Ge1 Si1 Ti2 (space group No. 14), superlattice with a 2 + 2 repeat by MACE-MPA-0 (machine-learned potential) -> bulk modulus 145 GPa
M'-type YTaO₄ by PBEsol -> heat of formation -3.36 eV atom⁻¹ [experiment: formation enthalpy = -2067 kJ/mol (M' monoclinic, powder, 298 K, oxide melt solution calorimetry with literature oxide enthalpies)]
Pt1 Ru1 V2 (space group No. 47), superlattice with a 1 + 1 repeat by PBEsol -> V/N 13.5 Å³ per atom
Fe1 Mn2 Ni4 Pt1 (space group No. 38) by PBEsol -> total magnetic moment per atom 1.49 μB per atom
Fe3CoAl4 (space group P4/mmm) by WC -> total magnetic moment per atom 0.22 μB per atom
cubic LaAlO₃ by r2SCAN (remark: doubtful) -> harmonic average of the effective mass of holes over crystal directions 0.908 m_e
Al1 Co1 Fe1 Ga1 Ir2 Mn2 (space group No. 25), superlattice with a 1 + 1 repeat by PBEsol -> total magnetic moment per atom 0.88 μB per atom
Co1 Cu2 (space group No. 63) by SCAN+rVV10 (remark: doubtful: it includes the strain energy of another functional's geometry) -> heat of formation 0.11 eV atom⁻¹
Co1 Cr1 Si1 (space group No. 194) by LAK -> total magnetic moment per atom 1.03 μB per atom
Cr1 V1 W6 (space group No. 59), superlattice with a 2 + 2 repeat by r2SCAN -> heat of formation 0.02 eV atom⁻¹
Ag1 Au1 Cu1 I4 (space group No. 82) by HSE06 (remark: doubtful: it includes the strain energy of another functional's geometry) -> heat of formation -0.26 eV atom⁻¹
Y2Ir3Ga (space group R-3m) by PBEsol -> heat of formation -0.83 eV atom⁻¹
P1 Si1, sheet, 2L, parallel, top-layer P over bottom-layer Si by LDA -> ionization potential 5.52 eV
Ba1 Co2 Ga2 (space group No. 139) by r2SCAN -> computed VBM–CBM gap 0.00 eV
Br2 Cl2 Li2 Mn1 (space group No. 65), superlattice with a 1 + 1 repeat by HSE06 -> computed VBM–CBM gap 4.45 eV
Cd2 Hg2 Mg2 S4 Se1 Te1 (space group No. 8), superlattice with a 1 + 1 repeat by HSE06 -> electron band mass 0.16 m_e
Ir1 Ru1 Ti2 (space group No. 225) by SevenNet-l3i5 (machine-learned potential) -> heat of formation -0.82 eV atom⁻¹
Al1 Fe2 Ga1 Mn4 (space group No. 47), superlattice with a 2 + 2 repeat by PBEsol -> mass density 7.679 g/cm^3, mean distance to the closest neighbouring atom 2.475 Å, lattice parameter a 3.110 Å, b-axis lattice constant 3.858 Å, c lattice constant 15.43 Å, Ga–neighbour distance averaged over the 12 closest atoms 2.561 Å
In1 N2 Sc1 (space group No. 113), superlattice with a 2 + 2 repeat by GAM -> median optical transition energy 5.291 eV
Co1 Ni1 Zr4 (space group No. 97) by PBEsol -> computed VBM–CBM gap 0.00 eV
B1 C1 Ni2 Rh4 Sc2 (space group No. 123), superlattice with a 2 + 2 repeat by OFR2 -> N(E) within ~0.4 eV of EF 0.445 states/eV per atom
H2 In2 S1 Se1 (space group No. 1), superlattice with a 1 + 1 repeat by PET-OMAD-S+D3(BJ) (machine-learned potential) (remark: doubtful: it relaxed to a cell whose proportions differ from the given one's by over 8%) -> V/N 20.9 Å³ per atom
CuNiZn2Ge (space group P2/m), 1 + 1 superlattice by PBEsol -> heat of formation -0.15 eV atom⁻¹
Cs2 Cu2 S1 Se1 (space group No. 38) by r2SCAN -> electron band mass 0.39 m_e